Simulation summary

| Crystal | Space group | System | Method | Atomic volume [A^3/atom] | experiment |
|---|---|---|---|---|---|
| RuPt | Pm-3m | - | optB88-vdW | 15 | - |
| LiLuO2 | I41/amd | +1.5% biaxial strain in the (110) plane | HSE | 12 | - |
| MoP | P-6m2 | - | DFT-LDA | 14 | volume = 14.35 Å³/atom (diffraction) |
| In2CdTe2 | P21/m | - | r²SCAN | 31 | - |
| CdZn5Se4Te2 | P31m | - | r²SCAN | 26 | - |
| Au4MnTe4 | I-42m | - | GGA-PBEsol | 27 | - |
| PbSiCSn | Pmm2 | - | MACE-MPA-0 (machine-learned potential) | 22 | - |
| Fe4Co2PtNi3 | Amm2 | at 12 GPa | PET-OMat-S (machine-learned potential) | 10 | - |
| Au5SnAs2 | Immm | - | HSE | 20 | - |
| Sc4NiIn3 | P4/mmm | spins ferromagnetic | GGA-PBEsol | 20 | - |
| Zr2PdZn | Fm-3m | - | rev-vdW-DF2 | 19 | - |
| NaInAs | P-1 | - | PET-OMAD-S (machine-learned potential) | 25 | - |
| rocksalt CaO | Fm-3m | -1.2% biaxial strain in the (110) plane | GGA-PBEsol | 13 | unstrained CaO (Fm-3m): volume = 13.92 Å³/atom (300 K, diffraction) |
| SnSi4C5 | P3m1 | - | GGA-PBEsol | 11 | - |
| MgGaInSe2STe | P1 | - | r²SCAN | 28 | - |
| Y3Rh2Pt | P4/mmm | - | r²SCAN | 20 | - |